First-principles data

When Na4VCr3O8 (C2/m, #12) is calculated with PBE+U, the average volume per atom is 11 Å³/atom.
When β-LiPb (Pm-3m) is calculated with PET-MAD-S 1.6 (machine-learned potential), the average volume per atom is 22 Å³/atom. When it is measured, the volume is 21.84 Å³/atom (diffraction).
We ran PBEsol on Y8O8STe3 (P4/mmm, #123) and found that its average volume per atom is 18 Å³/atom.
When Sc4Co7Ge6 (Im-3m) (+0.8% uniaxial strain along [111]) is calculated with r2SCAN, the average volume per atom is 14 Å³/atom.